r2SCAN meta-GGA predicts that AlGdNi in P-62m, no. 189 has a bulk modulus B0 of 94 GPa. r2SCAN meta-GGA predicts that rhabdophane-type yttrium orthophosphate has an average volume per atom of 14.2 Å3/atom. As measured, YPO4 (I41/amd) has a volume of 11.94 Å³/atom (diffraction). r2SCAN+rVV10, without spin-orbit coupling, over all directions predicts that Au2O10Se3 in Cmc2_1, no. 36 has an average electron effective mass of 0.54 mₑ. r2SCAN+rVV10 predicts that Hf2Sb3Te in Pnnm, no. 58 has an ωp,mid/ωp,max (principal values) of 0.62, a solar-weighted absorptance of a planar surface of 48 %, a luminous transmittance in daylight (10 nm film) of 23 %, a plasmonic quality factor −ε1/ε2 at 633 nm of 0.00, a R(633 nm) of 49 % and a reflectance contrast between polarisations at 633 nm of 1 points.